DFT results

formula, symmetry, case, functional, remark, result, measured
Hf3S2, I4/mmm, -, rVV10, -, elastic modulus C33 77.32 GPa; elastic modulus C44 63.93 GPa; Poisson's ratio (Voigt–Reuss–Hill average) 0.217, -
AlGa3P3As, Pm, -, r2SCAN meta-GGA, -, mean bond length between the Ga site and its 4 nearest neighbours 2.387 angstrom, -
SrGa2Al4, Cmmm, -, DFT (PBEsol), -, lowest Γ-point phonon frequency excluding acoustic modes (imaginary reported as negative) 85.68 cm-1, -
Ir2In3, P-3m1, -, r2SCAN meta-GGA, -, phonon-limited basal-plane resistivity at 300 K 14.55 μΩ·cm; c-axis ρe-ph at 300 K 30.23 μΩ·cm; λ 0.437; electronic mean free path at T = 300 K 7.045 nm, -
BaPt4Zn, F-43m, -, DFT (PBEsol), -, computed band gap 0.00 eV, -
TiGeSi2O8, Immm, +0.8% biaxial strain in the (001) plane, MVS, -, computed band gap 2.22 eV, -
Mn2FeCo, Pmm2, at 4 GPa, PET-OMat-S (machine-learned potential), without LO-TO splitting, ω_max(Γ) 296 cm-1, -
CsLiTeBr6, P312, -, PET-OMAD-S (machine-learned potential), -, elastic modulus C44 5.34 GPa; highest phonon frequency at q = 0 for the cell used in the calculation 258.9 cm-1; Poisson's ratio (Voigt–Reuss–Hill average) 0.325; longitudinal sound velocity vl (polycrystalline) 2.149 km s⁻¹; transverse acoustic velocity vT in polycrystalline form 1.094 km s⁻¹; θD from elastic constants 108.8 K, -
BaPt2Zn2, I4/mmm, pressure: 1 GPa, r2SCAN meta-GGA, -, length of lattice vector a 4.345 angstrom; unit-cell edge length c 10.95 angstrom; crystallographic density Dx 10.58 g/cm³; ⟨dNN⟩ 2.731 angstrom; shortest Pt–neighbor distance in the first coordination shell 2.575 angstrom; maximum first-shell bond length around platinum 2.710 angstrom, -
Ta3Nb5Au2, Amm2, pressure: 8 GPa, r2SCAN meta-GGA, -, maximum first-shell bond length around niobium 3.415 angstrom; volumetric change -3.907 %, -
CSi3, P2/m, -, optPBE-vdW, -, electronic density of states near the Fermi level (within about 0.4 eV) 0.140 states/eV per atom; highest phonon frequency at q = 0 for the cell used in the calculation 762.3 cm-1, -
Cu3CdZn2S6, P3m1, -, MACE-MPA-0 (machine-learned potential), without LO-TO splitting, ω_max(Γ) 320 cm-1, -
La2AsTe, C2/m, -, r2SCAN meta-GGA, -, length of lattice vector a 6.351 angstrom; lattice parameter b 6.345 angstrom; unit-cell edge length c 6.347 angstrom; crystallographic density Dx 6.237 g/cm³; ⟨dNN⟩ 3.172 angstrom; average distance between As and its 6 nearest neighbours 3.174 angstrom, -
ZnGa2SnN4, I-4, -, RPA@r2SCAN, -, formation energy per atom -0.35 eV per atom, -
epsilon-Cu3Sn, Pmmn, -, PET-OMAD-S (machine-learned potential), without LO-TO splitting, ω_max(Γ) 214 cm-1, -
Si, Ia-3, -, PET-OMat-S (machine-learned potential), -, V/N 18.4 Å3/atom, volume = 18.26 Å³/atom (diffraction)
CdHgZn2Se4, R3m, -, PET-MAD-S 1.6+D3(BJ) (machine-learned potential), -, V/N 25.5 Å3/atom, -
MgCdSTe, R3m, under biaxial strain of +2% in the (0001) plane, DFT (PBEsol), -, V/N 29.0 Å3/atom, -
Cd4S2SeTe, Amm2, -, r2SCAN0, -, computed band gap 2.15 eV, -
MgCdPb2N4, I-4, -, HSE06 hybrid DFT, doubtful: the gap is so narrow that the bands may be inverted, hole effective mass (harmonic mean over directions) 0.104 m0, -
Ag4Cu4BiSb3, P-43m, -, r2SCAN+rVV10, doubtful: it includes the strain energy of another functional's geometry, ΔE_mix vs. F-43m AgCuSb and F-43m AgCuBi 0.415 meV per atom, -
CoPdNi2N, P4/mmm, -, OFR2, -, electronic density of states near the Fermi level (within about 0.2 eV) 1.032 states/eV per atom; spin polarisation of the electronic states near the Fermi level -60.74 %; highest spin moment of any atom 1.646 μ_B, -
Co2Ni2GeSi, P4mm, -, optB88-vdW, -, computed band gap 0.00 eV, -
ScMo5, C2/m, under biaxial strain of -0.75% in the (001) plane, WC, -, electronic density of states near the Fermi level (within about 0.2 eV) 0.690 states/eV per atom; E_strained − E_unstrained 2.420 meV per atom; mean in-plane normal stress in the tension-positive convention -3.185 GPa, -
V2Os3, I4/mmm, -, PET-OMat-S (machine-learned potential), -, lowest Γ-point phonon frequency excluding acoustic modes (imaginary reported as negative) 59.98 cm-1, -
W3MoAl2C2, P3m1, fixed Nb3MoAl2C2 cell, DFT (PBEsol), -, phonon-limited basal-plane resistivity at 300 K 34.36 μΩ·cm; λ 1.015; electronic mean free path at T = 300 K 2.601 nm, -
BaO4, P2/m, -, rVV10, -, crystallographic density Dx 4.261 g/cm³; ⟨dNN⟩ 1.639 angstrom; length of lattice vector a 3.893 angstrom; lattice parameter b 4.286 angstrom; unit-cell edge length c 4.839 angstrom; conventional unit-cell parameter β 103.7 °, -
Ga3AlPAs3, Amm2, -0.75% biaxial strain in the (001) plane, GFN1-xTB (tight binding), -, E_strained − E_unstrained 0.668 meV per atom; mean in-plane normal stress in the tension-positive convention -0.666 GPa, -
Gd2CN2O2, P-3m1, -, r2SCAN meta-GGA, -, highest spin moment of any atom 6.753 μ_B, -
TaWN2, P-6, -, r2SCAN+SOC, -, electronic density of states near the Fermi level (within about 0.4 eV) 0.426 states/eV per atom, -
Mg4SnSe5, Immm, -, DFT (PBEsol), without LO-TO splitting, ω_max(Γ) 277 cm-1, -
KYSe2, R3m, -, DFT (PBEsol), -, orientationally averaged refractive index in the long-wavelength limit 2.376; optical birefringence (extraordinary minus ordinary) -0.339, -